Crystal  Symmetry  System  Theory  Remark  Result  measured
K₃SeTaTe₃  R3m, no. 160  V_Ta×, 32-site supercell, all Δμ = 0 relative to the elemental phases  PBEsol  -  defect formation energy 2.44 eV  -
YSbS3  P21/m  Si substituting for Sb, 1 in 6  PBEsol  -  net spin moment of the cell 1 μB; largest spin moment on one atom 0.209 μB  -
AgBi₃Br₂O₄(110) slab  Amm2, no. 38  3.9 Å thick film  vdW-DF2  -  calculated band gap 2.28 eV  -
wadsleyite (Mg2SiO4)  Imma  -  HSE06  -  energy of formation -2.89 eV/atom  formation enthalpy = -2142 kJ/mol, or -3.1715 eV/atom (β, 298 K)
BaSrNiH4  Cmcm  -  HSE06  -  density 4.315 g/cm³; mean distance to the nearest neighbour 2.065 Å; lattice constant a 5.538 Å; lattice constant b 14.46 Å; lattice constant c 5.527 Å; mean distance from Sr to its 8 nearest neighbours 2.624 Å  -
Au₂In₃PtY₃  P-62m, no. 189  -  r2SCAN  -  volume 22.4 Å³/atom  -
GeSiTa₄(101) slab  P4/mcc, no. 124  5.9 Å thick film  HSE06  -  density of states within about 0.2 eV of the Fermi level 0.623 states/eV per atom  -
As₂P₃Ta₅  P-6m2, no. 187  -  rVV10  -  density of states within about 0.4 eV of the Fermi level 0.183 states/eV per atom  -
Ge3N4  I41/amd  Nb substituting for Ge (4-fold site), 1 in 12  HSE06  doubtful: a hybrid seldom loses a moment, so this one has probably kept a false state from its start  calculated widest gap near the Fermi level 2.837 eV; calculated gap between filled and empty levels 0.000 eV; net spin moment of the cell 0.000 μB; largest spin moment on one atom 0.001 μB  -
PtRh₃(100) slab  I4/mmm, no. 139  3.8 Å thick film  vdW-DF-C09  -  density of states within about 0.2 eV of the Fermi level 2.249 states/eV per atom  -
K2W2O7  P21/c  (010) surface, 20.6 Å film  LDA  -  electron affinity 3.85 eV  -
CePd₂Si₂  I4/mmm, no. 139  -  HSE06  -  density of states within about 0.2 eV of the Fermi level 0.390 states/eV per atom; spin polarisation near the Fermi level -0.76 %; largest spin moment on one atom 0.960 μB  ordered moment = 0.62 μB (ThCr2Si2-type tetragonal, for Ce, neutron diffraction)
Ni2CuAl2  R3m  (11-20) surface, 8.0 Å film  PBEsol  -  work function 4.41 eV  -
GeNi₂Sr  P6₃/mmc, no. 194  Ge_Ni×, 32-site supercell  r2SCAN  -  mean outward shift of the defect site's first shell of neighbours 0.006 Å; largest shift of a host atom 0.211 Å  -
As₂BiLa₄  P2₁/m, no. 11  Asᵢ×, 28-site supercell  BEEF-vdW  -  density of states within about 0.4 eV of the Fermi level 0.804 states/eV per atom  -
Ca₄Mg(001) slab  I4/m, no. 87  10.0 Å thick film  r2SCAN  -  density of states within about 0.2 eV of the Fermi level 1.104 states/eV per atom  -